{"compound": "θ-tantalum nitride", "system": "+0.75% biaxial strain in the (10-10) plane", "method": "PBEsol", "remark": "without LO-TO splitting", "top optical phonon [cm⁻¹]": 537}
{"compound": "FeSi-type RuGe", "method": "PBEsol", "remark": "without LO-TO splitting", "top optical phonon [cm⁻¹]": 301}
{"compound": "defect chalcopyrite manganese gallium selenide", "system": "-3.6% biaxial strain in the (001) plane, other dimensions held", "method": "HSE06", "remark": "without LO-TO splitting", "top optical phonon [cm⁻¹]": 270, "experimental value": "unstrained MnGa2Se4 (I-4): highest zone-centre phonon 255.3 cm⁻¹ (single crystal, 295 K, polarised Raman)"}
{"compound": "Cu7V", "space_group": "Fm-3m, cubic", "method": "PBEsol", "remark": "without LO-TO splitting", "top optical phonon [cm⁻¹]": 285}
{"compound": "MgGeSe2", "space_group": "P63mc, hexagonal", "system": "on the lattice of MgGeS2", "method": "rVV10", "remark": "without LO-TO splitting", "top optical phonon [cm⁻¹]": 376}
{"compound": "ZnAuGe", "space_group": "F-43m, cubic", "method": "r2SCAN", "remark": "without LO-TO splitting", "top optical phonon [cm⁻¹]": 153}
{"compound": "TiSi", "space_group": "Cmcm", "method": "CHGNet 0.3.0 (machine-learned potential)", "remark": "without LO-TO splitting", "top optical phonon [cm⁻¹]": 364}
{"compound": "Ga2AlAsBi2", "space_group": "P3m1", "method": "r2SCAN", "remark": "without LO-TO splitting", "top optical phonon [cm⁻¹]": 343}
{"compound": "TiZrHf2Si2", "space_group": "Fmm2, orthorhombic", "method": "PBEsol", "remark": "without LO-TO splitting", "top optical phonon [cm⁻¹]": 376}
{"compound": "CuNiLaCa", "space_group": "Amm2, orthorhombic", "system": "-3% uniaxial strain along [001]", "method": "PET-OMAD-S (machine-learned potential)", "remark": "doubtful: it relaxed to a cell whose proportions differ from the given one's by over 8%; without LO-TO splitting", "top optical phonon [cm⁻¹]": 205}
{"compound": "dhcp Pd", "space_group": "P63/mmc", "system": "-0.8% uniaxial strain along [11-20]", "method": "GFN1-xTB (tight binding)", "remark": "without LO-TO splitting", "top optical phonon [cm⁻¹]": 189}
{"compound": "tantalum diselenide", "space_group": "R-3m, rhombohedral", "system": "+3% biaxial strain in the (0001) plane", "method": "rVV10", "remark": "without LO-TO splitting", "top optical phonon [cm⁻¹]": 237}
{"compound": "CoPtCu", "space_group": "Imm2", "method": "HSE06", "remark": "without LO-TO splitting", "top optical phonon [cm⁻¹]": 225}
{"compound": "Sc2LaSi3", "space_group": "P4/mmm, tetragonal", "method": "PET-OMat-S (machine-learned potential)", "remark": "without LO-TO splitting", "top optical phonon [cm⁻¹]": 261}
{"compound": "LuBa2O3Cl", "space_group": "P4/nmm, tetragonal", "method": "PBEsol", "remark": "without LO-TO splitting", "top optical phonon [cm⁻¹]": 580}
{"compound": "Al2Ga3InN6", "space_group": "Pmm2, orthorhombic", "method": "PET-OMAD-S (machine-learned potential)", "remark": "without LO-TO splitting", "top optical phonon [cm⁻¹]": 748}
{"compound": "gamma′-AlPt3", "system": "-0.8% biaxial strain in the (110) plane", "method": "LDA", "remark": "without LO-TO splitting", "top optical phonon [cm⁻¹]": 245}
{"compound": "In3PAsSb", "space_group": "C222, orthorhombic", "method": "PET-OMat-S (machine-learned potential)", "remark": "without LO-TO splitting", "top optical phonon [cm⁻¹]": 276}
{"compound": "Pt4Zr3As4", "space_group": "I-42m, tetragonal", "method": "PBEsol", "remark": "without LO-TO splitting", "top optical phonon [cm⁻¹]": 251}
{"compound": "TiSTe", "space_group": "P-3m1, trigonal", "system": "-1.5% biaxial strain in the (0001) plane", "method": "LDA", "remark": "without LO-TO splitting", "top optical phonon [cm⁻¹]": 381}
{"compound": "Hf6N2O", "space_group": "P-31m, trigonal", "system": "at 7.5 GPa", "method": "PBEsol", "remark": "without LO-TO splitting", "top optical phonon [cm⁻¹]": 563}
{"compound": "RuLa2KO6", "space_group": "C2/m, monoclinic", "method": "PBEsol", "remark": "not the ground state; without LO-TO splitting", "top optical phonon [cm⁻¹]": 674}
{"compound": "rock salt lead selenide", "space_group": "Fm-3m, cubic", "system": "-2.4% uniaxial strain along [111]", "method": "r2SCAN", "remark": "without LO-TO splitting", "top optical phonon [cm⁻¹]": 46, "experimental value": "unstrained PbSe (Fm-3m): zone-centre TO phonon 44 cm⁻¹ (300 K)"}
{"compound": "AlNb2TiC3", "space_group": "R3m, rhombohedral", "method": "PBEsol", "remark": "without LO-TO splitting", "top optical phonon [cm⁻¹]": 685}